{"compound": "Au₃Ni₃Sn₂", "space_group": "Pm", "system": "(001)-plane biaxial strain: -0.8%", "method": "PET-OMat-S (machine-learned potential)", "atomic volume [Å3/atom]": 16.1}
{"compound": "Ca2ScAgS4", "space_group": "P2/m", "system": "+1.2% uniaxial strain along [100]", "method": "r2SCAN meta-GGA", "atomic volume [Å3/atom]": 21.2}
{"compound": "rock-salt RbF", "space_group": "Fm-3m", "system": "+2% uniaxial strain along [001]", "method": "PBEsol+D3(BJ)", "atomic volume [Å3/atom]": 21.4, "experimental value": "unstrained RbF (Fm-3m): volume = 22.43 Å³/atom (diffraction)"}
{"compound": "L12 CoPt₃", "system": "uniaxial [110] strain of -1.5%", "method": "MACE-MPA-0 (machine-learned potential)", "atomic volume [Å3/atom]": 14.6, "experimental value": "unstrained CoPt3 (Pm-3m): volume = 14.06 Å³/atom (diffraction)"}
{"compound": "In₄SnTe₄", "space_group": "Pa-3", "method": "DFT (PBEsol)", "atomic volume [Å3/atom]": 33.3}
{"compound": "Bi₂CsNaO₁₂Ti₄", "space_group": "Amm2", "system": "(001)-plane biaxial strain: -1.5%", "method": "r2SCAN meta-GGA", "atomic volume [Å3/atom]": 13.8}
{"compound": "BSiTi₃", "space_group": "Cmcm", "system": "at a pressure of 6 GPa", "method": "r2SCAN meta-GGA", "atomic volume [Å3/atom]": 13.6}
{"compound": "Ca₂Cd₃Cu₂", "space_group": "C2/m", "system": "(001)-plane biaxial strain: -0.8%", "method": "r2SCAN meta-GGA", "atomic volume [Å3/atom]": 21.6}
{"compound": "NbIr4Al", "space_group": "F-43m", "method": "DFT (PBEsol)", "atomic volume [Å3/atom]": 15.7}
{"compound": "Cd₂SrTe₄Y", "space_group": "Cmmm", "method": "MACE-MPA-0 (machine-learned potential)", "atomic volume [Å3/atom]": 32.7}
{"compound": "Cl₆CsSb", "space_group": "R-3m", "method": "DFT (PBEsol)", "atomic volume [Å3/atom]": 32.6}
{"compound": "Gd2S3-type O₃Y₂", "system": "at a pressure of 2.5 GPa", "method": "HSE06 hybrid DFT", "atomic volume [Å3/atom]": 12.5, "experimental value": "O3Y2 (Ia-3) at ambient pressure: volume = 14.81 Å³/atom (diffraction)"}